Within HSEsol, h-holmium manganite is found to have a volume per atom of 11.9 A^3/atom. Experimentally, it has a volume of 12.43 Å³/atom (diffraction).